First-principles data

compound, symmetry, system, functional, calculated width of the largest electronic gap close to EF [eV], calculated E_gap (HOMO-LUMO) [eV], experiment
tetragonal Ga3P2Sb, "I-4m2, tetragonal", "Sb_P⁰, supercell size: 30 atoms", HSE06@PBE, 1.217, 1.217, "Ga3P2Sb (alloy, F-43m): band gap = 1.65 eV (film)"
Zr3Si3N8, R3, -, HSE06@PBE, 3.879, 3.879, -
trigonal ZrHf2S5Se, "P3m1, trigonal", -, PBE0, 1.969, 1.969, -
InGa3As4, P3m1, -, r²SCAN, 0.303, 0.303, "In0.25Ga0.75As (alloy, F-43m): band gap = 1.18 eV (film, strained on GaAs, optical measurement)"